Simulation summary

## KScMo2O8 in P-3m1
r²SCAN with the gap of HSE06, with independent particles results
film's extinction coefficient k at 532 nm: 0.00
film's refractive index n at 532 nm: 1.91

## (100)-oriented Tl₅Nb₂S₄Br₉ surface in Immm
r²SCAN+rVV10 results
surface energy: 0.20 J/m²

## Cs₂Mg₃SnP₄ in Ibam
DFT (r2SCAN) results
net moment: 0.00 μB per atom

## ScSb in P6₃/mmc
r²SCAN+rVV10 results
net moment: 0.00 μB per atom

## ZnBeTe₂ in P-4m2
DD-r²SCANH with spin-orbit coupling results
theoretical band gap: 2.48 eV

## rock salt HfC in Fm-3m, spin-orbit: if heavy
Ziman's formula (on r²SCAN's electron-phonon coupling, with PBEsol's spin-orbit correction) results
rise of the phonon-limited resistivity with temperature at 300 K: 0.508 % per K

## Sb4PSe7 in P-3m1
r²SCAN, for the best-conducting or the mean polarisation results
remark: above a zero of ε1 at 0.36 eV that is too damped to count
energy of the lowest plasmon for the best-conducting or the mean polarisation: 18.23 eV

## anatase TiO2 in I41/amd, (213) surface
DFT (r2SCAN) results
surface energy: 0.89 J/m²
expt.: TiO2 (anatase, I41/amd): mean surface energy 0.7 J/m²

## cubic Laves phase CaPt₂
G0W0 from r²SCAN results
lifetime of electrons at 2 eV by G0W0: 7.3 fs
inelastic mean free path of electrons at 2 eV by G0W0: 3.5 nm
inelastic mean free path of electrons at 5 eV by G0W0: 1.07 nm
lifetime of holes at 2 eV by G0W0: 6.6 fs
inelastic mean free path of holes at 2 eV by G0W0: 1.9 nm

## Na₂SiS₃ in Cmc2₁
r²SCAN+rVV10 results
shear modulus: 12 GPa
Young's modulus: 33 GPa

## EuB2O4 in Pbcn
hybrid DFT (HSE06) results
theoretical least direct gap: 2.47 eV

## NaNd(CO₃)₂ in Pmc2₁
r²SCAN+rVV10 results
volume: 11.3 Å³ per atom

## CaMn₄Al₈ in I4/mmm
DFT (r2SCAN) results
volume: 15.9 Å³ per atom

## Sr₂SnO₄ in Cmce
hybrid DFT (HSE06) results
theoretical least direct gap: 4.72 eV
expt.: optical gap 4.6 eV (roughly, at an unstated temperature, by optical absorption)

## Pd₅Se₄ in P2₁/c
DFT (r2SCAN) results
density: 8.31 g/cm³
energy above competing phases: 30 meV/atom
cohesive energy: 3.73 eV/atom
states at Fermi level: 0.39 per eV per atom

## Ti₅Co₆In in P-3m1
DFT (r2SCAN) results
net moment: 0.42 μB per atom

## Mg2GeSiN4 in I-42m
DFT (r2SCAN) results
bulk modulus: 182 GPa

## CaAcPt4 in F-43m
Eliashberg theory (on r²SCAN's linear response, with PBEsol's spin-orbit correction) results
product of λ and the phonons' mean square energy in r2SCAN, with any correction for spin-orbit coupling: 67 meV²
logarithmic mean energy of the phonons that couple in r2SCAN, with any correction for spin-orbit coupling: 10.1 meV

## CaAg6Ge2 in P-3m1, (10-12) surface
r²SCAN+rVV10 results
surface energy: 1.11 J/m²

## beta-Y2Si2O7 in C2/m, temperature: 300, grain: 20, mass of: Y, mass: 114.8
Boltzmann equation in the hybrid HSE06, with Y's mass set to 114.8 results
share of the lattice thermal conductivity that is tunnelling between modes at 300 K by the Boltzmann equation in HSE06, with one element's mass changed: 3.00 %
share of the heat-carrying phonons' scattering that is by four-phonon collisions at 300 K by the Boltzmann equation in HSE06, with one element's mass changed: 12.4 %
free path beyond which half of the heat is carried at 300 K by the Boltzmann equation in HSE06, with one element's mass changed: 54.2 nm
lattice thermal conductivity along a at 300 K by the Boltzmann equation in HSE06, with one element's mass changed: 11.09 W/(m K)
lattice thermal conductivity along b at 300 K by the Boltzmann equation in HSE06, with one element's mass changed: 7.01 W/(m K)
lattice thermal conductivity along c at 300 K by the Boltzmann equation in HSE06, with one element's mass changed: 9.24 W/(m K)

## (114)-oriented Sr₃Ga₈ surface in Immm
DFT (r2SCAN) results
work function: 3.57 eV

## ordered ScSb₀.₅P₀.₅ in P6₃/mmc
Meep, on r²SCAN results
wire-grid extinction ratio at 365 nm: 26.1 dB
wire-grid transmittance at 365 nm: 65 %

## Sr₂YTaO₆ in I4/m
hybrid DFT (HSE06) results
net moment: 0.00 μB per atom

## Cs₃Te₂Se₂ in P-1
r²SCAN+rVV10 results
net moment: 0.00 μB per atom

## CaZn2P2 in P-3m1
r²SCAN+rVV10 results
volume: 18.8 Å³ per atom
expt.: volume 19.31 Å³/atom (diffraction)

## Zr3GaO in Cmcm
DFT (r2SCAN) results
logarithmic mean energy of the phonons that couple in r2SCAN: 19.1 meV
London penetration depth without defects in r2SCAN: 70 nm
coherence length without defects in r2SCAN: 434 nm
product of λ and the phonons' mean square energy in r2SCAN: 252 meV²

## Cd2SeS in P3m1
r²SCAN+rVV10 results
shear modulus: 15 GPa
Young's modulus: 41 GPa

## Lu₃Pd₄ in R-3, wavelength: 633, thickness: 10
r²SCAN, for the best-conducting or the mean polarisation results
remark: above a zero of ε1 at 2.38 eV that is too damped to count
energy of the lowest plasmon for the best-conducting or the mean polarisation: 11.71 eV

## Fe6Ga in R-3m
r²SCAN, from the optical spectrum results
plasma energy of the free electrons: 5.45 eV

## Li5NbO5 in P-1
DFT (r2SCAN) results
theoretical band gap: 3.97 eV

## Cu₂MoO₅ in C2/m
Boltzmann equation in r²SCAN+U results
remark: without scattering by spins
ratio of the best direction's lattice thermal conductivity to the worst's at 300 K by the Boltzmann equation in r2SCAN+U: 2.86
lattice thermal conductivity in its worst direction at 300 K by the Boltzmann equation in r2SCAN+U: 1.17 W/(m K)
mean lattice thermal conductivity at 300 K by the Boltzmann equation in r2SCAN+U: 1.99 W/(m K)

## Ba2AgTeO6 in I4/m
DFT (r2SCAN) results
bulk modulus: 108 GPa